Simulation summary

Gd2Fe15Cu2 (R-3m) by PBE+U -> maximum local spin moment 7.060 μ_B
Ba3Nb2O9Sr (P63/mmc), under biaxial strain of -2.25% in the (0001) plane by HSE06@PBE -> calculated band gap 5.44 eV
BST50 (BaSrTi2O6) (Imm2) by GW (G0W0@PBE) -> calculated band gap 3.59 eV; vs experimental value: BaSrTi2O6 (alloy, Pm-3m): band gap 3.46 eV (film, optical absorption edge)
ordered Sn0.75Ge0.25O2 (C2/m), under biaxial strain of +3% in the (001) plane by HSE06@PBE -> calculated direct band gap 2.262 eV
V2Se8I (I422), -0.75% uniaxial strain along [110] by GGA-PBE -> mean strain normal to the load axis 0.196 %
BGaP2 (P3m1), uniaxial strain ε = -1% along [0001] by PET-MAD-S 1.6 (machine-learned potential) -> atomic volume 15.6 A^3/atom
C3NTi4 (R-3m), under biaxial strain of -2.4% in the (0001) plane by GGA-PBEsol -> lattice parameter a 2.951 angstrom, lattice parameter c 29.96 angstrom, D_calc 5.325 g/cc, mean distance to the closest neighbouring atom 2.099 angstrom, min. N–1NN distance 2.120 angstrom, longest N–X distance (X = first-shell neighbor) 2.120 angstrom
Cs2ZrF4Br2 (P4/mmm), +2% uniaxial strain along [001] by GGA-PBE (remark: doubtful) -> Fermi-level density of states 0.426 states/eV per atom
glaserite-type Cr2K3NaO8, -3% [0001] uniaxial strain, lateral dimensions fixed by GGA-PBE -> elastic strain energy 3.877 meV per atom, stress along the uniaxial loading direction (positive for tension) -2.325 GPa
Al3As2PO12 (C2), +0.8% uniaxial strain along [001] by GGA-PBE -> longest O–X distance (X = first-shell neighbor) 1.770 angstrom, mean strain normal to the load axis -0.184 %
beta-Si3N4 (P63/m), -1.5% uniaxial strain along [0001] by PBE+D3 -> hole eff. mass (directional harmonic avg.) 1.017 m_0
As2In3Sb (I-4m2) by GGA-PBEsol (remark: doubtful) -> elastic modulus C44 30.37 GPa, polycrystalline Poisson's ratio ν (Hill average) 0.306, empirical-model Hv 3.403 GPa, longitudinal wave velocity of the polycrystalline aggregate 3.787 km s⁻¹, polycrystalline transverse sound velocity 2.002 km s⁻¹, Debye temperature derived from elastic moduli 213.7 K
NNbTa (Cm), uniaxial strain ε = +0.8% along [100] by MACE-MPA-0 (machine-learned potential) -> elastic strain energy 0.741 meV per atom, stress along the uniaxial loading direction (positive for tension) 2.171 GPa
ordered Sn0.5Si2.5N4 (R-3m) by GGA-PBEsol -> ε_s 14.1
manganese(II) sulfide (MnS) (Fm-3m) by GGA-PBE (remark: not the ground state) -> atomic volume 17.5 A^3/atom; vs experimental value: volume 17.82 Å³/atom (diffraction)
GeOs (P213), under biaxial strain of +1.6% in the (111) plane by PET-OMAD-S+D3(BJ) (machine-learned potential) -> elastic strain energy 8.235 meV per atom, mean in-plane stress σ_∥ (positive = tensile) 5.813 GPa
HfN2Ta (P-6m2) by RPBE -> mean density of states in a window of roughly ±0.2 eV centred on E_F 0.334 states/eV per atom, average electron speed at the Fermi level 4.788 10⁵ m/s
Na3CuCl4 (P-43m) by MACE-MPA-0 (machine-learned potential) -> heat of formation -1.50 eV/atom
BiHf2KO6 (Pmm2), uniaxial strain ε = +1.5% along [010] by GGA-PBE (remark: doubtful) -> average electron effective mass 1.27 m_0
ordered Pd2Ge0.5Si0.5 (P-6), under biaxial strain of -1.5% in the (0001) plane by GGA-PBE -> atomic volume 14.8 A^3/atom
B4Fe2PtRh (Pm) by GGA-PBEsol -> atomic volume 8.9 A^3/atom
Cd3O10Te3 (P21) by WC -> calculated band gap 2.07 eV
Mo2PtNi (P2/m) by MACE-MPA-0 (machine-learned potential) -> heat of formation 0.01 eV/atom
Cd4KP3 (R-3m), under biaxial strain of -1.5% in the (0001) plane by HSEsol -> calculated band gap 0.65 eV
spinel magnesium indium oxide (Fd-3m), at 15 gigapascals by GGA-PBEsol -> lattice parameter a 8.698 angstrom, D_calc 6.419 g/cc, mean distance to the closest neighbouring atom 2.001 angstrom, min. In–1NN distance 2.138 angstrom, longest In–X distance (X = first-shell neighbor) 2.138 angstrom, volume change -8.311 %; vs experimental value: MgIn2O4 (spinel, Fd-3m) at ambient pressure: a = 8.81 Å
Ga2AlAs3 (Imm2), +2% biaxial strain in the (001) plane by PET-OMAD-S+D3(BJ) (machine-learned potential) -> elastic strain energy 5.244 meV per atom, mean in-plane stress σ_∥ (positive = tensile) 1.854 GPa
zinc-blende manganese mononitride (F-43m), biaxially strained by +2% in the (110) plane, cell otherwise fixed by GGA-PBEsol -> average electron speed at the Fermi level 1.360 10⁵ m/s, elastic strain energy 13.48 meV per atom, mean in-plane stress σ_∥ (positive = tensile) 11.36 GPa
Al6Ni5Pd (C2/m), under biaxial strain of -1.5% in the (010) plane by SCAN -> mean density of states in a window of roughly ±0.4 eV centred on E_F 0.397 states/eV per atom
CaCdF4 (P4/mmm) by GW (G0W0@PBE) -> calculated band gap 6.90 eV
BC2Li2 (I4/mmm), at the lattice parameters of Sc2BC2 by GGA-PBEsol -> mean density of states in a window of roughly ±0.2 eV centred on E_F 0.516 states/eV per atom
ordered Ga0.75Al0.25N (Pmc21) by GFN1-xTB (tight binding) -> atomic volume 12.8 A^3/atom
Ba2VSi2O8 (P4bm) by r²SCAN -> maximum local spin moment 1.020 μ_B